PET-OMAD-S (machine-learned potential) gives Ca5Au2 in C2/c (-2.4% uniaxial strain along [010]) a mean atomic volume of 30.2 Å³ per atom. Measurements on unstrained Ca5Au2 (C2/c) find a volume of 31.50 Å³/atom (diffraction).

DFT (PBEsol) gives monoclinic NiSn in C2/m, monoclinic a DOS near EF (about ±0.2 eV) of 0.351 states/eV per atom.

rVV10 gives triclinic Cl2H10N2O4Si3 in P-1, triclinic (remark: doubtful) a directionally averaged hole effective mass (harmonic mean) of 3.993 m_0.

SCAN+rVV10 gives AlSe in Fm-3m a mean atomic volume of 19.9 Å³ per atom.